DFT results

Calculations on As2Ca4Se (P-6m2) with HSE03 yield a calculated smallest direct gap of 0.679 eV.
Calculations on In2SeTe (R3m) with r²SCAN+rVV10 yield a calculated smallest direct gap of 0.528 eV.
Calculations on AlInN4Sc2 (P-4m2) with r²SCAN0 yield a calculated smallest direct gap of 3.945 eV.
Calculations on hexagonal La2O2S (P-3m1) (+2.4% biaxial strain in the (11-20) plane) with SCAN yield a calculated smallest direct gap of 3.397 eV.
With r²SCANh, we obtain for BN (P-6m2) a calculated smallest direct gap of 5.801 eV. When BN (hexagonal (layered), P63/mmc) is measured, the smallest direct gap is 6.42 eV (film, 300 K, photocurrent excitation spectroscopy).
Calculations on alpha-O4SnW with RPBE yield a calculated smallest direct gap of 1.019 eV. Experimentally, O4SnW (β, cubic, P213) has a band gap of 2.6 eV.
With PBEsol, we obtain for O6TiZr2 (Immm) (pressurized to 6 GPa) a calculated smallest direct gap of 1.824 eV.
Calculations on Y2ScInN4 (R3m) (-3% biaxial strain in the (0001) plane) with PBE yield a calculated smallest direct gap of 1.259 eV.
Calculations on LaYAl2O6 (I-42m) (+3% biaxial strain in the (100) plane, other dimensions held) with PBEsol yield a calculated smallest direct gap of 3.408 eV.
Calculations on BaSrHf2O6 (P4/mmm) with PBE0@PBE yield a calculated smallest direct gap of 6.404 eV.
Calculations on BeGa2O4 (P21/m) (under biaxial strain of +1.2% in the (001) plane) with WC yield a calculated smallest direct gap of 2.674 eV.
Calculations on CdHgTe2 (P-4m2) (under uniaxial strain of +2% in the [100] direction) with HSE06 yield a calculated smallest direct gap of 0.486 eV.
With LDA, we obtain for HgZn2S3 (P3m1) (+0.5% biaxial strain in the (0001) plane) a calculated smallest direct gap of 0.417 eV.
Calculations on monoclinic AlGaO3 (C2/m) (under biaxial strain of -2% in the (001) plane) with PBEsol yield a calculated smallest direct gap of 3.852 eV. In the lab, AlGaO3 (alloy, R-3c) shows a band gap of 6.45 eV (film, XPS energy-loss onset).
Calculations on BiCl16Nb2Sb (C2) (under uniaxial strain of +3% in the [010] direction) with PBE+D3(BJ) yield a calculated smallest direct gap of 1.600 eV.
Calculations on Ga3AlP4 (P3m1) with PBE+D3 yield a calculated smallest direct gap of 1.406 eV.
With HSE06@PBE, we obtain for CdZnSe2 (R3m) (+3% biaxial strain in the (0001) plane, other dimensions held) a calculated smallest direct gap of 1.473 eV. Measurements on unstrained CdZnSe2 (alloy, F-43m) find a band gap of 2.1 eV (experimental value quoted from Adachi's 2009 compilation).
Calculations on Ag2GePbSe4 (I-4) with HSE06 yield a calculated smallest direct gap of 1.546 eV.
With GW (G0W0@PBEsol), we obtain for AlGaN2 (Pmn21) (pressurized to 6 GPa) a calculated smallest direct gap of 4.651 eV.
With BLYP, we obtain for lanthanum copper oxyselenide (P4/nmm) (under biaxial strain of +2% in the (110) plane) a calculated smallest direct gap of 1.231 eV. In the lab, unstrained LaCuOSe (tetragonal, P4/nmm) shows a band gap of 2.82 eV (direct).
Calculations on gamma-GaSe (R3m) (+1% biaxial strain in the (0001) plane) with PBE0@PBE (remark: doubtful: the step to a band edge, which was taken from another method's bands, may not hold here) yield a calculated smallest direct gap of 1.590 eV. Experiment gives unstrained GaSe (R3m) a band gap of 2.0 eV.
Calculations on AlAs2Ga (C222) (under biaxial strain of +3% in the (010) plane) with HSE06 yield a calculated smallest direct gap of 1.286 eV.
With HSE06, we obtain for fluorite magnesium difluoride a calculated smallest direct gap of 8.907 eV. Experiment gives MgF2 (P42/mnm) a band gap of 12.4 eV (reflectance).
With PBE+D3(BJ), we obtain for MgB2Cl8 (P-3m1) (on the lattice of MgB2Br8) a calculated smallest direct gap of 2.818 eV.
With HSE06, we obtain for ThFeSe3 (Cmcm) a calculated smallest direct gap of 1.382 eV.
With PBE+D3(BJ), we obtain for InSSbTe2 (R3m) (with the lattice vectors of BiSbSTe2) a calculated smallest direct gap of 0.299 eV.
With HSE06+D3(BJ), we obtain for layered hexagonal aluminium nitride (P63/mmc symmetry prior to optimization) a calculated smallest direct gap of 4.691 eV. Measurements on AlN (F-43m) find a smallest direct gap of 5.93 eV (film, spectroscopic ellipsometry).
Calculations on Al4P2AsSb (Cm) (+1.5% uniaxial strain along [010]) with PBE0@PBE yield a calculated smallest direct gap of 2.278 eV.
With PBE, we obtain for YSc2InN4 (I4/mmm) (-4.5% uniaxial strain along [110], other dimensions held) a calculated smallest direct gap of 0.493 eV.
With PBE+D3(BJ), we obtain for CdF2 (P42/mnm) (remark: doubtful) a calculated smallest direct gap of 2.865 eV. Experiment gives CdF2 (Fm-3m) a smallest direct gap of 8.7 eV.
Calculations on ε-molybdic anhydride (uniaxial ε_[010] = +1%, ε⊥ = 0) with PBE+D2 yield a calculated smallest direct gap of 2.598 eV. Experiment gives MoO3 (orthorhombic alpha-MoO3, Pnma) a smallest direct gap of 3.2 eV (nanostructure, diffuse reflectance spectroscopy).
With GW (G0W0@PBE), we obtain for C2SiSn (P63mc) (shear strain of +1.5% between the [1-100] and [0001] directions) a calculated smallest direct gap of 2.847 eV.